tetragonal hafnium zirconate in P-4m2, -3% biaxial strain parallel to (100) | WC | calculated minimum direct band gap: 4.027 eV
tetragonal titania in P4₂/nmc | GW (G₀W₀@PBE) | calculated minimum direct band gap: 3.854 eV [measured: TiO2 (anatase, I41/amd): smallest direct gap 3.98 eV (experiment quoted from earlier work)]
orthorhombic W₂S₃Te in Pmc2₁, -1.2% axial strain in the [100] direction | HSE06@PBE | calculated minimum direct band gap: 1.696 eV
ottemannite ditin trisulfide in Pnma, under biaxial strain of +3% in the (010) plane, other dimensions fixed | DFT (r2SCAN) | calculated minimum direct band gap: 0.993 eV
orthorhombic TiZrO₄ in Cmmm | GW (G₀W₀@PBE) | calculated minimum direct band gap: 3.748 eV [measured: TiZrO4 (alloy, Pbcn): band gap 3.65 eV (diffuse reflectance at room temperature)]
monoclinic Si₂GeN₄ in P2₁/m | HSE06@PBE | calculated minimum direct band gap: 5.376 eV
M'-yttrium orthotantalate | DFT-PBE | calculated minimum direct band gap: 4.445 eV [measured: YTaO4 (C2/c): band gap 5.0 eV (transmittance)]
monoclinic TiPtS₄ in P2/m, at the lattice parameters of ZrPtS₄ | DFT (r2SCAN) | calculated minimum direct band gap: 0.659 eV
orthorhombic yttrium trifluoride in Pnma, +4.5% biaxial strain parallel to (001) | WC | calculated minimum direct band gap: 7.492 eV
Al3GaP4 in P-43m | DFT (LDA) | calculated minimum direct band gap: 1.542 eV
trigonal SnGeO₄ in P321, at the lattice parameters of SnSiO₄ | DFT (r2SCAN) | calculated minimum direct band gap: 3.016 eV
InGa3Se3S in P3m1, -1% biaxial strain in the (0001) plane | PBE+D3(BJ) | calculated minimum direct band gap: 0.934 eV
Li2TaVO6 in R3, +3% uniaxial strain along [0001] | DFT-PBE | calculated minimum direct band gap: 2.547 eV
trigonal InGa₃Al₂N₆ in P3m1 | rSCAN | calculated minimum direct band gap: 1.274 eV
rhombohedral ScIn₃O₆ in R3 | LAK | calculated minimum direct band gap: 2.956 eV
zinc-blende aluminium arsenide | hybrid DFT (HSE06) | calculated minimum direct band gap: 2.958 eV [measured: smallest direct gap 3.02 eV (zincblende, 300 K, earlier measurement quoted from literature)]
tetragonal Sn₂GeSi in P-4m2, under 3 GPa pressure | hybrid DFT (HSE06) | calculated minimum direct band gap: 0.939 eV
orthorhombic indium(III) phosphate in Pnma, +2.4% axial strain in the [010] direction | PBE0@PBE | calculated minimum direct band gap: 5.651 eV
InAl5P6 in Cm | GW (G₀W₀@PBE) | calculated minimum direct band gap: 2.684 eV
trigonal MgZnO₂ in P3m1, +1% axial strain in the [0001] direction | DFT-PBE | calculated minimum direct band gap: 1.728 eV [measured: MgZnO2 (alloy, P63mc): band gap 4.5 eV (film)]
orthorhombic CuGaAsBr in I2₁2₁2₁ | GLLB-SC | calculated minimum direct band gap: 0.886 eV
tetragonal Ge₂SnMgO₄ in P4mm, under 3 GPa pressure | GW (G₀W₀@PBE) | calculated minimum direct band gap: 2.661 eV
TiSiO4 in P2, -0.5% biaxial strain in the (001) plane | hybrid DFT (HSE06) | calculated minimum direct band gap: 5.804 eV
tetragonal strontium titanium oxide in P4mm | GW (G₀W₀@PBE) | calculated minimum direct band gap: 3.701 eV [measured: SrTiO3 (Pm-3m): smallest direct gap 3.85 eV (spectroscopic ellipsometry at room temperature)]